{"formula": "CaCuAuSn2", "sg": "P2/c, #13", "xc": "DFT-PBEsol", "theoretical band gap [eV]": 0.00}
{"formula": "SnPd2Cu", "sg": "P4/mmm", "xc": "MS2", "average DOS within approximately ±0.2 eV of the Fermi level [states/eV per atom]": 0.387, "mean Fermi velocity ⟨v_F⟩ [10⁵ m/s]": 7.021}
{"formula": "Ga2AlAs2Bi", "sg": "P3m1, #156", "xc": "DFT-r2SCAN", "ΔE_f [eV per atom]": -0.26}
{"formula": "Lu2O3", "sg": "R-3c", "xc": "DFT-PBEsol", "atomic volume [Å3/atom]": 13.5, "experiment": "Lu2O3 (I213): volume 14.02 Å³/atom (diffraction)"}
{"formula": "CaLa2O4", "sg": "Fd-3m, #227", "xc": "HSE06+BSE", "remark": "doubtful", "binding energy of the lowest Q = 0 exciton [eV]": 0.593, "589 nm refractive index with excitonic contributions included": 2.003}
{"formula": "Sc2Cr2CSi2", "sg": "C2/m, #12", "case": "+3% uniaxial strain along [001]", "xc": "DFT-r2SCAN", "maximum distance from Cr to its first-shell neighbors [Å]": 1.880, "⟨ε_⊥⟩ [%]": -0.885}
{"formula": "TaIrCo2", "sg": "Amm2, #38", "xc": "RPA@r2SCAN", "ΔE_f [eV per atom]": -0.34}
{"formula": "HgCd3TeSe3", "sg": "R3m, #160", "xc": "DFT-HSE06", "atomic volume [Å3/atom]": 30.6}
{"formula": "CdIn2GeAs4", "sg": "I-42m", "xc": "DFT-r2SCAN", "cell parameter a [Å]": 6.049, "c [Å]": 11.76, "calculated density [g/cm³]": 5.513, "average distance from each atom to its closest neighbor [Å]": 2.523}
{"formula": "Sn5SiN8", "sg": "R-3m, #166", "xc": "AK13", "directional harmonic mean hole mass ⟨1/m_h*⟩⁻¹ [mₑ]": 0.947}
{"formula": "RaMgBiH", "sg": "P3m1, #156", "xc": "DFT-HSE06", "theoretical min. direct gap [eV]": 2.163, "directional harmonic mean hole mass ⟨1/m_h*⟩⁻¹ [mₑ]": 0.306}
{"formula": "BaFeO2H", "sg": "P4/mmm, #123", "case": "spins up-up-down", "xc": "MS-B86bl", "theoretical band gap [eV]": 0.00}
{"formula": "NbPdSi", "sg": "Pnma, #62", "case": "+2% biaxial strain in the (001) plane", "xc": "PET-OMAD-S (machine-learned potential)", "atomic volume [Å3/atom]": 15.1}
{"formula": "TiInF6", "sg": "R-3", "xc": "DFT-r2SCAN", "average DOS within approximately ±0.2 eV of the Fermi level [states/eV per atom]": 0.639, "spin polarization P close to the Fermi level [%]": 100, "largest on-site spin moment [μB]": 0.778}
{"formula": "Cd2TaN3", "sg": "C2/m, #12", "case": "+2.4% uniaxial strain along [100], other dimensions held", "xc": "DFT-PBEsol", "remark": "doubtful", "directional harmonic mean hole mass ⟨1/m_h*⟩⁻¹ [mₑ]": 0.604}
{"formula": "Ni2AuSn", "sg": "Ama2, #40", "case": "at 4 GPa", "xc": "PBEsol+DMFT", "largest long-lived d-shell local moment in the paramagnetic state [μB]": 0.099, "maximum equal-time d-shell moment [μB]": 0.975, "quasiparticle mass enhancement factor m*/m_b": 1.469}
{"formula": "strontium titanate (SrTiO3)", "sg": "I4/m, #87", "case": "+1% biaxial strain in the (001) plane", "xc": "PET-OMAD-S (machine-learned potential)", "energy difference ΔE with respect to the unstrained lattice [meV per atom]": 0.579, "direction-averaged in-plane stress σ_ip (positive for tension) [GPa]": 0.754}
{"formula": "Cr3FeCo4", "sg": "I4/mmm, #139", "xc": "DFT-PBEsol", "remark": "doubtful", "ΔE_f [eV per atom]": 0.00}
{"formula": "Sr2HfPt4Ga3", "sg": "P-4m2, #115", "xc": "DFT-PBEsol", "calculated density [g/cm³]": 11.26, "average distance from each atom to its closest neighbor [Å]": 2.703, "cell parameter a [Å]": 4.200, "c [Å]": 11.23, "mean distance d_avg of the 8 nearest atoms from the Hf site [Å]": 2.809}
{"formula": "Ta2SnO6", "sg": "C2/m, #12", "xc": "MACE-MPA-0 (machine-learned potential)", "atomic volume [Å3/atom]": 15.0, "experiment": "Ta2SnO6 (Cc): volume 12.85 Å³/atom (diffraction)"}
{"formula": "C7H13ClN2O5", "sg": "P21/c, #14", "xc": "HSE06+D3(BJ)", "theoretical min. direct gap [eV]": 6.159}
{"formula": "LaAlSi2", "sg": "P-3m1", "xc": "DFT-r2SCAN", "average DOS within approximately ±0.2 eV of the Fermi level [states/eV per atom]": 0.290}
{"formula": "Pb7Se3Te4", "sg": "R-3m, #166", "case": "-1.6% uniaxial strain along [0001]", "xc": "GFN1-xTB (tight binding)", "atomic volume [Å3/atom]": 28.2}
{"formula": "KCaTi2O6", "sg": "P4/mmm, #123", "xc": "DFT-r2SCAN", "average DOS within approximately ±0.2 eV of the Fermi level [states/eV per atom]": 0.440}